Calculated properties

Crystal; Space group; System; Method; Remark; Result; expt.
HgZnS2; P3m1; +6.75% shear strain between [1-100] and [11-20]; HSE06@PBE; -; calculated smallest valence-to-conduction band gap at the same k-point 1.154 eV; -
PbGa₂; Fd-3m, #227; -; r2SCAN; -; electronic density of states near the Fermi level (within about 0.2 eV) 0.423 states/eV per atom; -
MoWCr₂N₄; P-3m1, #164; P3m1 chemical order, 18% hetero-pairs; LDA; -; calculated band gap 0.0 eV; -
rock-salt HfC; Fm-3m; -; PBE; without LO-TO splitting; top zone-centre optical mode 433 cm-1; -
FeAl₃La₄O₁₂; Im-3m, #229; under biaxial strain of -1.2% in the (001) plane; r2SCAN; -; "maximum local spin moment 0.915 μB; strain energy Es -12.95 meV atom⁻¹; average in-plane stress (tensile positive) -4.032 GPa"; -
Al₃Ga₂InP₆; Cm, #8; under uniaxial strain of -0.8% in the [001] direction; PBEsol; -; "direction-averaged hole mass mh (harmonic mean) 0.278 m₀; strain energy Es 0.359 meV atom⁻¹; uniaxial normal stress (compression negative) -0.642 GPa"; -
TiNbSi₂; Pmmm, #47; -; PBE; -; "crystallographic density Dx 5.345 g cm⁻³; average distance from each atom to its closest neighbor 2.604 Å; a 3.584 Å; lattice parameter b 3.779 Å; c-axis length 4.517 Å; average Nb-site bond length (12 nearest neighbors) 2.811 Å"; -
HgPb₄Se₅; I4/mmm, #139; -; PET-OMat-S (machine-learned potential); -; mean atomic volume 29 Å3/atom; -
ZnSiO3; C2/m; -0.8% biaxial strain in the (010) plane; PBE; -; "strain energy Es 1.629 meV atom⁻¹; average in-plane stress (tensile positive) -3.109 GPa"; -
CdSeO₃; Pnma, #62; -; HSE06@PBE; -; calculated band gap 4.6 eV; -
HfWO4; P4/mmm; -; SevenNet-l3i5 (machine-learned potential); -; "shear modulus (VRH average) 90.74 GPa; VRH Young's modulus 246.2 GPa; VRH Poisson's ratio 0.357; polycrystalline longitudinal elastic wave velocity vl 6.150 km s⁻¹; transverse acoustic velocity vT in polycrystalline form 2.902 km s⁻¹; elastic Debye temperature θD 437.9 K"; -
GeSe; -; sheet, +2% uniaxial strain in its plane, at right angles to a shortest lattice vector; LDA; -; ionization potential 4.5 eV; -
HfSi₃O₈; C2/m, #12; -; MACE-MPA-0 (machine-learned potential); -; ΔEf -2.9 eV atom⁻¹; -
SrNbO3; Pm-3m; at 20 GPa; r2SCAN; -; electronic density of states near the Fermi level (within about 0.2 eV) 0.211 states/eV per atom; -
GaScO₃; R32, #155; under biaxial strain of +2% in the (0001) plane; PBE; -; "strain energy Es 9.313 meV atom⁻¹; average in-plane stress (tensile positive) 6.859 GPa"; -
LuLaO₃; R-3c, #167; -; PBEsol; -; calculated smallest valence-to-conduction band gap at the same k-point 3.680 eV; LuLaO3 (Pnma): optical gap = 5.6 eV (at an unstated temperature, on a single crystal)
AlGa₂SbAs₂; P3m1, #156; -; PET-MAD-S 1.6 (machine-learned potential); -; K0 58 GPa; -
AlSi₂NbO₈; I-4m2, #119; -; PBE; -; ΔEf -2.7 eV atom⁻¹; -
KNaAl2Te4; I422; -; r2SCAN; -; wavenumber of the lowest-lying optical phonon at the Brillouin zone centre (negative if imaginary) 18.04 cm-1; -
GaAlP2; R3m; +2.4% biaxial strain in the (0001) plane; PBEsol; -; "a 3.950 Å; c-axis length 18.67 Å; crystallographic density Dx 3.133 g cm⁻³; average distance from each atom to its closest neighbor 2.367 Å; shortest Ga–X distance (X in the first shell) 2.366 Å; longest Ga bond length in the first coordination shell 2.401 Å"; -
Fe₅Ni₂Li₅O₁₂; C2, #5; -; PBE+U; -; total magnetic moment per atom 0.4 Bohr magnetons per atom; -
hcp Li; P6₃/mmc, #194; -; PBEsol; -; "crystallographic density Dx 0.565 g cm⁻³; average distance from each atom to its closest neighbor 3.065 Å; a 3.069 Å; average Li-site bond length (12 nearest neighbors) 3.067 Å"; density = 0.544 g/cm³ (hcp, 78 K, X-ray diffraction), a = 3.111 Å (hexagonal)
Ba2SnTiO6; P4mm; -; SevenNet-0 (machine-learned potential); -; ΔEf -2.7 eV atom⁻¹; -
AlTaHfC; P-3m1, #164; under uniaxial strain of -2.4% in the [0001] direction; PBEsol; -; electronic density of states near the Fermi level (within about 0.2 eV) 0.299 states/eV per atom; -
SnHfSr₂O₆; P4/mmm, #123; -; PBEsol; -; mean atomic volume 14 Å3/atom; -
Co2S2O9; Fdd2; -; r2SCAN; -; total magnetic moment per atom 0.0 Bohr magnetons per atom; -
Mo3Se5S; -; sheet, -0.75% biaxial strain in its plane; HSE06; -; calculated band gap 2.1 eV; -
cubic ZrPbO₃; -; -; WC; doubtful; direction-averaged hole mass mh (harmonic mean) 1.714 m₀; -
AlBP₂; Amm2, #38; -; PBE+D3(BJ); -; mean atomic volume 19 Å3/atom; -
LaZn5; P6/mmm; -1.6% biaxial strain in the (0001) plane; PBEsol; doubtful; strain energy Es 4.964 meV atom⁻¹; -
HfZnO₃; R3c, #161; -; MACE-MPA-0+D3(BJ) (machine-learned potential); -; K0 126 GPa; -
Pt₆STe₅; Cm, #8; [100], [010] shear strain component = +3.6%; PET-OMat-S (machine-learned potential); -; "strain energy Es 2.943 meV atom⁻¹; shear stress component 1.158 GPa"; -